| crystal | space group | system | expt. | theory | remark | result |
|---|---|---|---|---|---|---|
| Al₂O₃(11-20) surface | R3m, no. 160 | thickness t = 4.5 Å | - | r2SCAN | - | valence band maximum below the vacuum level 6.65 eV |
| T′-CuLa₂O₄ | I4/mmm, no. 139 | - | - | PBEsol | doubtful | average DOS within approximately ±0.2 eV of the Fermi level 0.126 states/eV per atom |
| CdCsI₂Br | P4/mmm, no. 123 | - | - | PBEsol | - | atomic volume 38.3 Å³ per atom |
| CrSiTe3 | R-3 | I substituting for Te, 1 in 18 | - | rev-vdW-DF2+U | - | calculated HOMO-LUMO energy gap ΔEHL 0.000 eV |
| SnGe₉ | R3m, no. 160 | In substitutional on Sn (In_Sn), on 1 of 4 sublattice sites | - | PBE | doubtful: it includes the strain energy of another functional's geometry | substitution energy E_sub 0.20 eV |
| SnS(010) surface | Pnma, no. 62 | thickness t = 8.0 Å | - | PBE | doubtful: it includes the strain energy of another functional's geometry | γ_surf 0.29 J m-2 |
| CdPbTe₂ | R-3m, no. 166 | - | - | PET-OMAD-S (machine-learned potential) | - | formation enthalpy -0.32 eV atom⁻¹ |
| GeSi₇ | Pm, no. 6 | - | - | PBEsol | - | length of lattice vector a 7.743 angstrom; b-axis lattice constant 3.872 angstrom; cell parameter along the c axis 10.92 angstrom |
| dhcp Pd(10-10) surface | - | thickness t = 9.5 Å | - | RPBE | doubtful | average DOS within approximately ±0.2 eV of the Fermi level 2.127 states/eV per atom |
| ZnLaPO | Pmmn, no. 59 | neutral P vacancy defect (v_P), +0.5% biaxial strain in the (100) plane of the ordered structure, 32-atom supercell | - | r2SCAN | doubtful | cell spin magnetic moment 0.356 μ_B; largest local magnetic moment (spin contribution) 0.039 μ_B |
| WMo2 | Fmmm | (001) surface, 20.0 Å film | - | PBE | doubtful: it includes the strain energy of another functional's geometry | γ_surf 2.98 J m-2 |
| chalcopyrite TlCuSe₂(110) surface | - | thickness t = 4.1 Å | - | PBE+D3(BJ) | - | calculated VBM–CBM gap 0.29 eV |
| GaMn₂Si(100) surface | Pmn2₁, no. 31 | thickness t = 5.8 Å | - | LDA | - | workfunction 4.63 eV |
| Y₂O₂Se(11-20) surface | P-3m1, no. 164 | thickness t = 5.8 Å | - | PBE | - | γ_surf 1.02 J m-2 |
| cubic TiBaO₃ | - | - | volume = 12.89 Å³/atom (diffraction) | LDA | - | atomic volume 12.3 Å³ per atom |
| ScGeBiTe₄ | R3m, no. 160 | - | - | LDA | - | lowest optical phonon frequency at Γ (imaginary shown as negative) 33.21 cm^-1 |
| GaIn₃P₄ | Amm2, no. 38 | Sn substitutional on Ga (Sn_Ga), (001)-oriented, in-plane biaxial strain of -0.75%, 1 of 4 sites doped | - | rSCAN | doubtful: it includes the strain energy of another functional's geometry | substitution energy E_sub 1.56 eV |
| Ge₄S₂SeTe | Pm, no. 6 | neutral S vacancy defect (v_S) (site 1 of 2), supercell size: 32 atoms | - | rVV10 | - | mean outward displacement of first-shell atoms from the defect site -0.371 angstrom; maximum change in position of a host atom 0.417 angstrom |
| Li2MnCoAs2 | P-4m2 | - | - | PET-OMat-S (machine-learned potential) | - | compression modulus 61 GPa |
| bcc Fe(111) surface | Im-3m, no. 229 | thickness t = 12.1 Å | Fe (Im-3m): mean surface energy = 1.95 J/m² (in ultra high vacuum or helium) | EAM (force field) | - | γ_surf 1.86 J m-2 |
| MgCaF₄ | P4/mmm, no. 123 | - | - | PBE | - | enthalpy of mixing ΔH_mix from the Fm-3m end members CaF₂ and MgF₂ 43.95 meV per atom |
| Li₃Cl₂Br | C2/m, no. 12 | S substitutional on Br (S_Br), on 1 of 5 sublattice sites | - | HSE06@PBE | - | calculated largest energy gap near the Fermi level 4.366 eV; calculated HOMO-LUMO energy gap ΔEHL 1.919 eV; cell spin magnetic moment 1 μ_B; largest local magnetic moment (spin contribution) 0.386 μ_B |
| NbTiO₄(100) surface | Cmmm, no. 65 | thickness t = 6.6 Å | - | PBEsol | - | workfunction 4.58 eV |
| Si₂CGe | R3m, no. 160 | Al substitutional on Si (Al_Si) (3-fold site), on 1 of 14 sublattice sites | - | LDA | - | average DOS within approximately ±0.4 eV of the Fermi level 0.179 states/eV per atom |
| ferroelectric LiNbO3 | R3c | - | volume = 10.63 Å³/atom (293 K, diffraction) | SevenNet-0 (machine-learned potential) | - | atomic volume 11.1 Å³ per atom |
| TiAs | P63/mmc | (11-20) surface, 5.5 Å film | - | SevenNet-0 (machine-learned potential) | - | γ_surf 1.25 J m-2 |
| Ni₅Pt₂IrSi₄ | P3m1, no. 156 | Ag substitutional on Ni (Ag_Ni) (next to 4 Ni, 3 Pt and 3 Si), 6.67% Ag-doped | - | PBE | - | length of lattice vector a 3.937 angstrom; cell parameter along the c axis 11.51 angstrom; average bond length at the dopant site (10 nearest neighbors) 2.696 angstrom; lattice volume change on a per-atom basis 1.268 % |
| Si₄C₃Sn | P3m1, no. 156 | - | - | r2SCAN | - | calculated VBM–CBM gap 0.00 eV |
| HgNa | - | (001)-oriented film, t ≈ 8 Å, outermost Hg atoms replaced with Pb | - | PBE | - | average DOS within approximately ±0.2 eV of the Fermi level 0.393 states/eV per atom |
| SnFe₃(110) surface | Fm-3m, no. 225 | thickness t = 8.4 Å | - | LDA | - | magnetization M 1.74 μB/atom |
| B2AlAsSb2 | P3m1 | neutral Al vacancy, 24-atom cell, from the pure elements | - | PBEsol | doubtful | E_f 1.73 eV |
| Hf₂Cu₂RbCsN₄ | I-42m, no. 121 | - | - | PET-OMAD-S (machine-learned potential) | - | atomic volume 18.5 Å³ per atom |